triclinic CuOsTi₈MgTe in P1̄, triclinic by a learned potential, on a structure that the potential relaxed and DFT didn't -> volume after relaxation with a machine-learning interatomic potential instead of DFT 16.69 Å^3/atom, MLFF formation energy E_form of the MLFF-optimised structure without DFT re-optimisation -0.209 eV atom⁻¹, ΔE_MLIP vs. competing phases (MLIP-relaxed, not DFT-relaxed) 116 meV atom⁻¹
orthorhombic IrY₂Se₅ in Pmn2₁, orthorhombic by a learned potential, on a structure that the potential relaxed and DFT didn't -> volume after relaxation with a machine-learning interatomic potential instead of DFT 24.18 Å^3/atom, MLFF formation energy E_form of the MLFF-optimised structure without DFT re-optimisation -1.340 eV atom⁻¹, ΔE_MLIP vs. competing phases (MLIP-relaxed, not DFT-relaxed) 185 meV atom⁻¹
orthorhombic Ti₂AlAgO₆ in Immm, orthorhombic by a learned potential, on a structure that the potential relaxed and DFT didn't -> volume after relaxation with a machine-learning interatomic potential instead of DFT 13.47 Å^3/atom, MLFF formation energy E_form of the MLFF-optimised structure without DFT re-optimisation -2.798 eV atom⁻¹, ΔE_MLIP vs. competing phases (MLIP-relaxed, not DFT-relaxed) 66 meV atom⁻¹
BeSi2B10C2 in C2 by a learned potential, on a structure that the potential relaxed and DFT didn't -> volume after relaxation with a machine-learning interatomic potential instead of DFT 8.53 Å^3/atom, MLFF formation energy E_form of the MLFF-optimised structure without DFT re-optimisation -0.005 eV atom⁻¹, ΔE_MLIP vs. competing phases (MLIP-relaxed, not DFT-relaxed) 176 meV atom⁻¹
orthorhombic Al₂FeCa in Cmcm, orthorhombic by a learned potential, on a structure that the potential relaxed and DFT didn't -> volume after relaxation with a machine-learning interatomic potential instead of DFT 19.32 Å^3/atom, MLFF formation energy E_form of the MLFF-optimised structure without DFT re-optimisation -0.115 eV atom⁻¹, ΔE_MLIP vs. competing phases (MLIP-relaxed, not DFT-relaxed) 147 meV atom⁻¹
tetragonal Pb₅NiHo in P4/mmm, tetragonal by a learned potential, on a structure that the potential relaxed and DFT didn't -> volume after relaxation with a machine-learning interatomic potential instead of DFT 26.45 Å^3/atom, MLFF formation energy E_form of the MLFF-optimised structure without DFT re-optimisation -0.030 eV atom⁻¹, ΔE_MLIP vs. competing phases (MLIP-relaxed, not DFT-relaxed) 201 meV atom⁻¹
orthorhombic RuZrP₂ in Pbca, orthorhombic by a learned potential, on a structure that the potential relaxed and DFT didn't -> volume after relaxation with a machine-learning interatomic potential instead of DFT 15.65 Å^3/atom, MLFF formation energy E_form of the MLFF-optimised structure without DFT re-optimisation -0.891 eV atom⁻¹, ΔE_MLIP vs. competing phases (MLIP-relaxed, not DFT-relaxed) 201 meV atom⁻¹
Hf3N4 in C2/m by a learned potential, on a structure that the potential relaxed and DFT didn't -> volume after relaxation with a machine-learning interatomic potential instead of DFT 13.11 Å^3/atom, MLFF formation energy E_form of the MLFF-optimised structure without DFT re-optimisation -1.779 eV atom⁻¹, ΔE_MLIP vs. competing phases (MLIP-relaxed, not DFT-relaxed) 9 meV atom⁻¹; vs experiment: Hf3N4 (I-43d): volume = 10.75 Å³/atom (diffraction)
NbBeB in P63/mmc by a learned potential, on a structure that the potential relaxed and DFT didn't -> volume after relaxation with a machine-learning interatomic potential instead of DFT 9.94 Å^3/atom, MLFF formation energy E_form of the MLFF-optimised structure without DFT re-optimisation -0.687 eV atom⁻¹, ΔE_MLIP vs. competing phases (MLIP-relaxed, not DFT-relaxed) 13 meV atom⁻¹
orthorhombic Sc₃B₄C in Cmmm, orthorhombic by a learned potential, on a structure that the potential relaxed and DFT didn't -> volume after relaxation with a machine-learning interatomic potential instead of DFT 10.93 Å^3/atom, MLFF formation energy E_form of the MLFF-optimised structure without DFT re-optimisation -0.765 eV atom⁻¹, ΔE_MLIP vs. competing phases (MLIP-relaxed, not DFT-relaxed) 56 meV atom⁻¹
trigonal VPd₂Se₂ in P3̄m1, trigonal by a learned potential, on a structure that the potential relaxed and DFT didn't -> volume after relaxation with a machine-learning interatomic potential instead of DFT 17.27 Å^3/atom, MLFF formation energy E_form of the MLFF-optimised structure without DFT re-optimisation -0.260 eV atom⁻¹, ΔE_MLIP vs. competing phases (MLIP-relaxed, not DFT-relaxed) 294 meV atom⁻¹
cubic Fe₃Nb₃S in Fd3̄m, cubic by a learned potential, on a structure that the potential relaxed and DFT didn't -> volume after relaxation with a machine-learning interatomic potential instead of DFT 15.03 Å^3/atom, MLFF formation energy E_form of the MLFF-optimised structure without DFT re-optimisation -0.255 eV atom⁻¹, ΔE_MLIP vs. competing phases (MLIP-relaxed, not DFT-relaxed) 119 meV atom⁻¹